Calculated properties

formula; symmetry; case; functional; result; experiment
RbTl3S4; P4/mcc; -; r2SCAN+rVV10; "crystallographic density D_x 6.45 g/cm³; ΔE vs. competing phases 3 meV/atom; cohesive energy per atom 3.09 eV atom⁻¹"; -
CaV2As2; I4/mmm; -; r2SCAN; average volume per atom 18.4 Å³ per atom; -
CaLa2S4; I-42d; -; r2SCAN+rVV10; average volume per atom 23.2 Å³ per atom; -
Ba2NiIrO6; Fm-3m; -; r2SCAN; average volume per atom 13.0 Å³ per atom; -
AgBiOBr2; P21/m; -; PBEsol; calculated band gap E_g 0.61 eV; -
NbMn6P4; P-6m2; -; LDA; "largest atom-resolved magnetic moment 0.87 μB; magnetization 0.40 T; Fermi-level spin polarization magnitude 66 %; energy gain of the FM state over the most stable alternative spin configuration 10 meV per magnetic atom"; -
Li2(IO3)2(O2); P1; -; r2SCAN; total magnetic moment per atom 0.00 μB per atom; -
BaAlSiH; P-3m1; -; r2SCAN; ΔE_f -0.53 eV atom⁻¹; -
UIr2Ge2; P4/nmm; -; r2SCAN; "largest atom-resolved magnetic moment 2.34 μB; magnetization 0.00 T; Fermi-level spin polarization magnitude 0.0 %; energy gain of the FM state over the most stable alternative spin configuration -125 meV per magnetic atom"; -
FePaO4; I41md; -; r2SCAN+U; average volume per atom 13.1 Å³ per atom; -
Ba3FeSbO7; I4mm; -; r2SCAN linear response; "linear-response magnon bandwidth W 75 meV; Curie-Weiss temperature from linear response -625 K; linear-response magnon speed 32.7 km s⁻¹"; -
La2Hf5O13; P1; -; r2SCAN; total magnetic moment per atom 0.00 μB per atom; -
LiMgFeF6; Pc; double counting: following, kelvin: 600; PBEsol+DMFT at 600 K, paramagnetic; "largest dynamically screened local magnetic moment along a single axis in the paramagnetic phase (DMFT) 4.8 μB; largest unscreened (instantaneous) local moment along one axis within DMFT 4.83 μB"; -
SiP2O7; P63/m; -; r2SCAN+rVV10; ΔE_f -2.54 eV atom⁻¹; -
NdSbTe; P4/nmm; -; linear response in PBEsol; dimensionless e-ph coupling constant 0.26; -
Li2Mn4Au3; C2; -; r2SCAN; total magnetic moment per atom 0.00 μB per atom; -
TlBa2O3Br; P4/nmm; -; r2SCAN; "crystallographic density D_x 6.80 g/cm³; ΔE vs. competing phases -9 meV/atom; cohesive energy per atom 4.41 eV atom⁻¹"; -
Ba2Be2Al2O7; R-3m; -; PBE; calculated E_g (direct) 3.92 eV; -
SrHgTl; P63mc; -; r2SCAN; total magnetic moment per atom 0.00 μB per atom; -
orthorhombic perovskite GdCoO3; -; -; r2SCAN; "crystallographic density D_x 8.33 g/cm³; ΔE vs. competing phases -16 meV/atom; cohesive energy per atom 6.00 eV atom⁻¹"; density 8.397 g/cm³ (perovskite, from unit-cell volume)
Ba2ThS6; P42/nmc; -; HSE06; calculated band gap E_g 2.28 eV; band gap 2.46 eV (optical measurement)
YAlTeO6; P312; -; PBEsol, Reuss's bound at 300 K; PBEsol-calculated K_Reuss at 300 K 151 GPa; -
BaSr3SbI5; P2/m; -; r2SCAN+rVV10; average volume per atom 45.2 Å³ per atom; -
YPtSn; P-62m; -; PET-MAD, harmonic (on a structure that the potential relaxed and DFT didn't); "frequency of the softest zone-centre optic mode with a machine-learning interatomic potential (negative when imaginary) 76 cm⁻¹; highest zone-centre mode wavenumber from an ML force field neglecting LO/TO splitting 184 cm⁻¹; lowest cell-doubling zone-boundary phonon frequency (MLIP, imaginary modes shown as negative) 55 cm⁻¹; wavenumber of the largest imaginary mode from a machine-learned force field (written as negative, 0 if absent) 0 cm⁻¹; phonon ω_max (MLIP) 184 cm⁻¹; MLIP-predicted mean phonon wavenumber 116 cm⁻¹"; -
AgBiCd2Se4; P3m1; -; r2SCAN; average volume per atom 28.7 Å³ per atom; -
Li3Ga7; R-3m; -; r2SCAN; "shear modulus 8 GPa; Young's modulus of elasticity 22 GPa"; -
VRhAs; P4/nmm; -; r2SCAN; ΔE_f -0.50 eV atom⁻¹; -
Cr3Si-type Zr3Hg; -; -; r2SCAN; bulk modulus K 110 GPa; -
CaCo4O5; C2/m; -; r2SCAN+U; "crystallographic density D_x 5.69 g/cm³; ΔE vs. competing phases 32 meV/atom"; -
HSF; I-4; -; r2SCAN+D4; average volume per atom 14.6 Å³ per atom; -
Ba2(BO3)(NO3); Pmmn; compare: mixture; PBEsol; "V_0 (PBEsol) 13.14 Å³ per atom; PBEsol formation enthalpy ΔH_f at 0 K -2.077 eV atom⁻¹"; -
KSnCl3; Pnma; -; G₀W₀@r2SCAN; calculated E_g,dir − E_g (G0W0, no excitonic effects) 0.00 eV; -